{"compound": "zinc-blende ZnTe(110) surface", "system": "t_film = 6.6 Å", "experimental value": "ionisation energy = 5.76 eV ((110) face)", "method": "PBE", "ionization potential [eV]": 5.25}
{"compound": "orthorhombic ordered Zr0.5Ti0.5O2(100) surface", "space_group": "Pmn21, orthorhombic", "system": "t_film = 3.9 Å", "method": "PBEsol", "ionization potential [eV]": 7.60}